| compound | symmetry | case | experiment | method | remark | result |
|---|---|---|---|---|---|---|
| Cs2NaBr3 | P-3m1, trigonal | - | - | GGA-PBE | doubtful | directionally averaged hole effective mass (harmonic mean) 1.395 m_e |
| ordered CdSe0.2Te0.8 | R3m, rhombohedral | - | - | bond-order (force field) | - | Voigt–Reuss–Hill shear modulus 16.80 GPa; VRH Young's modulus 44.11 GPa; C11 64.00 GPa; C12 28.72 GPa; C13 25.39 GPa; C33 66.90 GPa |
| AuScSe2 | I41/amd, tetragonal | - | - | GGA-PBE | - | volume 22.8 A^3/atom |
| HgZnSeTe | R3m | -3% biaxial strain in the (10-10) plane | - | r2SCAN meta-GGA | without LO-TO splitting | top zone-centre optical mode 189 cm⁻¹ |
| Al7As4Sb3 | R3m, rhombohedral | under biaxial strain of +1% in the (0001) plane | - | revTPSS | - | directionally averaged hole effective mass (harmonic mean) 0.270 m_e |
| AuCrS2 | P-3m1, trigonal | - | - | MACE-MPA-0 (machine-learned potential) | - | C11 104.7 GPa; C12 68.77 GPa; C13 77.98 GPa; C33 114.7 GPa; C44 -77.69 GPa |
| Y2Bi2NCl | P3m1 | - | - | PBE+D3(BJ) | - | formation enthalpy -0.84 eV per atom |
| TlInClBr | P4mm | +2% uniaxial strain along [001] | - | DFT-LDA | - | directionally averaged hole effective mass (harmonic mean) 0.243 m_e; strain energy E_s 1.005 meV/atom; uniaxial tensile stress (negative in compression) 0.603 GPa |
| YSc2InAs4 | I4/mmm, tetragonal | - | - | GGA-PBEsol | - | lowest ω_opt(Γ) (< 0 if imaginary) -29.66 cm⁻¹ |
| GeAsSe | - | sheet, +2% uniaxial strain in its plane, at right angles to a shortest lattice vector | - | GGA-PBE | - | a 5.060 Å; length of lattice vector b 10.58 Å; mean distance to the closest neighbouring atom 2.426 Å; distance between the outermost atomic planes 3.438 Å; shortest Ge nearest-neighbour distance 2.390 Å; d_max from Ge to its first coordination shell 2.509 Å |
| TiMoCSn | Pmm2, orthorhombic | - | - | DFT-LDA | - | theoretical VBM–CBM gap 0.00 eV |
| Ag2Cu3NiSn2 | Amm2, orthorhombic | - | - | GGA-PBEsol | - | density of states N(E) averaged over approximately E_F ± 0.2 eV 0.396 states/eV per atom |
| CoNiCu | P3m1 | - | - | DFT-LDA | - | density of states N(E) averaged over approximately E_F ± 0.2 eV 1.125 states/eV per atom; mean Fermi speed 2.922 10⁵ m/s; spin polarization around the Fermi energy -68.56 %; largest local magnetic moment (spin contribution) 1.690 μ_B |
| hieratite (K2SiF6) | - | - | formation enthalpy = -2956 kJ/mol (298 K) | PBEsol+D3 | - | formation enthalpy -3.37 eV per atom |
| CoCrO4 | Pnma, orthorhombic | +3% shear, axes [001] and [100] | - | GGA-PBEsol | - | total magnetic moment per atom 0.13 Bohr magnetons per atom |
| Co2Pt2SnSb | R3m, rhombohedral | - | - | PET-OMat-S (machine-learned potential) | - | Voigt–Reuss–Hill shear modulus 9.99 GPa; VRH Young's modulus 29.16 GPa; C11 136.8 GPa; C12 112.5 GPa; C13 107.0 GPa; C33 139.3 GPa |
| Pb2ZrTiO6 | P4mm | +1.6% biaxial strain in the (001) plane, other dimensions held | - | mBJ | - | theoretical minimum vertical band gap 2.771 eV |
| Ni | - | - | C12 = 150 GPa (rounded values), ordered moment = 0.62 μB (for Ni, neutron scattering) | WC | - | C12 176.8 GPa; largest local magnetic moment (spin contribution) 0.623 μ_B |
| InAl2As3 | C222 | -0.8% uniaxial strain along [010] | - | MACE-MPA-0+D3(BJ) (machine-learned potential) | - | volume 24.5 A^3/atom |
| CdPbBi2 | P-4m2, tetragonal | - | - | LAK | doubtful | density of states N(E) averaged over approximately E_F ± 0.2 eV 0.332 states/eV per atom |
| ordered WS1.75Te0.25 | P3m1, trigonal | +3% uniaxial strain parallel to [11-20] | - | PET-OMAD-S+D3(BJ) (machine-learned potential) | - | volume 17.6 A^3/atom |
| CrCoTe2 | P-3m1, trigonal | - | - | GGA-PBE | - | theoretical VBM–CBM gap 0.00 eV |
| MgCoGeO4 | Pnma, orthorhombic | - | - | r2SCAN meta-GGA | - | largest local magnetic moment (spin contribution) 2.700 μ_B |
| HfN | P-6m2 | - | - | vdW-DF-cx | - | N(E_F) 0.856 states/eV per atom; structural energy difference relative to the P63/mmc form 372.6 meV/atom |
| Co2PF | R-3m, rhombohedral | - | - | GGA-PBEsol | - | density 6.899 g/cc; mean distance to the closest neighbouring atom 2.216 Å; a 2.681 Å; unit-cell edge length c 19.47 Å; mean distance between the cobalt site and the 6 closest atoms 2.243 Å |
| Al3B4N7 | Cm, monoclinic | - | - | rVV10 | without LO-TO splitting | top zone-centre optical mode 1277 cm⁻¹ |
| ordered Hf0.5Zr0.5O2 | Pc, monoclinic | under biaxial strain of +1.6% in the (001) plane | - | GGA-PBEsol | - | electron band mass 2.32 m_e |
| LaYTi2O6 | P4/mmm, tetragonal | - | - | GGA-PBE | - | volume 12.0 A^3/atom |
| Li4FeF7 | F-43m, cubic | - | - | r2SCAN meta-GGA | - | theoretical E_g sampled on the k-grid (possibly larger than the full-zone gap, set to 0 when less than 0.1 eV) 2.92 eV |
| PdTa2Te5 | - | 2D sheet | - | r2SCAN meta-GGA | - | workfunction 4.76 eV |
| ordered Ge0.5Si0.5SSe | P1, triclinic | ordered P1 structure with 67% unlike-atom pairs | - | PET-OMAD-S (machine-learned potential) | - | volume 24.5 A^3/atom |
| SrNiSi2O6 | C2/c, monoclinic | - | - | GGA-PBE | - | density 4.194 g/cc; mean distance to the closest neighbouring atom 1.761 Å; a 9.946 Å; length of lattice vector b 9.275 Å; unit-cell edge length c 5.309 Å; β (conventional cell) 105.2 deg |